{"formula": "(11-20) rhombohedral SnMgN2 surface", "sg": "R3m, No. 160", "case": "d_slab = 5.1 Å", "xc": "DFT-PBEsol", "ionization potential [eV]": 4.96}
{"formula": "(010) monoclinic AlGa2In2As5 surface", "sg": "Cm, No. 8", "case": "d_slab = 4.1 Å", "xc": "DFT-PBEsol", "ionization potential [eV]": 5.31}
{"formula": "zinc-blende GaP", "sg": "F-43m", "case": "(110) surface, 5.8 Å film", "xc": "LAK", "ionization potential [eV]": 5.77, "lab value": "ionisation energy = 6.01 eV ((110) face)"}
{"formula": "cubic Na3SbSe4", "sg": "I-43m", "case": "(001) surface, 18.5 Å film", "xc": "r2SCAN+D4", "ionization potential [eV]": 5.94}
{"formula": "(010) orthorhombic AlBN2 surface", "sg": "Pmc2_1, No. 26", "case": "d_slab = 10.0 Å", "xc": "TPSS", "ionization potential [eV]": 5.20}
{"formula": "trigonal WSSe", "sg": "P3m1, No. 156", "case": "two-dimensional crystal, 2-layer stack", "xc": "PBE+D3(BJ)", "ionization potential [eV]": 4.49}
{"formula": "beta-Ge3N4", "sg": "P63/m", "case": "(0001) surface, 4.7 Å film", "xc": "PBE0@PBE", "ionization potential [eV]": 7.31}
{"formula": "CoSbS", "sg": "P213", "case": "(001) surface, 11.7 Å film", "xc": "DFT-PBE", "ionization potential [eV]": 4.69}
{"formula": "B3N2As", "sg": "Imm2", "case": "(100) surface, 8.6 Å film", "xc": "DFT-PBE", "ionization potential [eV]": 5.72}
{"formula": "tetragonal BiOBr", "case": "two-dimensional crystal, 2-layer stack", "xc": "optB86b-vdW", "ionization potential [eV]": 7.27, "lab value": "BiOBr (P4/nmm): ionisation energy = 5.94 eV (as-prepared powder, UPS)"}
{"formula": "(110) 3C-SiC surface", "case": "6.2-Å-thick slab passivated with hydrogen", "xc": "DFT (LDA)", "ionization potential [eV]": 5.33}
{"formula": "Ga2SeS", "case": "two-dimensional crystal", "xc": "DFT-PBEsol", "remark": "doubtful", "ionization potential [eV]": 6.15}
{"formula": "(010) orthorhombic AlGa2In2P5 surface", "sg": "Imm2, No. 44", "case": "d_slab = 4.0 Å", "xc": "DFT (LDA)", "ionization potential [eV]": 5.57}
{"formula": "rhombohedral BiSbSe2Te", "sg": "R3m, No. 160", "case": "two-dimensional crystal, 2-layer stack", "xc": "r2SCAN+D3(BJ)", "ionization potential [eV]": 5.62}
{"formula": "LiSi2N3", "sg": "Cmc21", "case": "(110) surface, 9.2 Å film", "xc": "DFT-PBEsol", "ionization potential [eV]": 5.54}
{"formula": "Ga2In3AlSe6", "case": "two-dimensional crystal", "xc": "DFT-HSE06", "remark": "doubtful", "ionization potential [eV]": 6.34}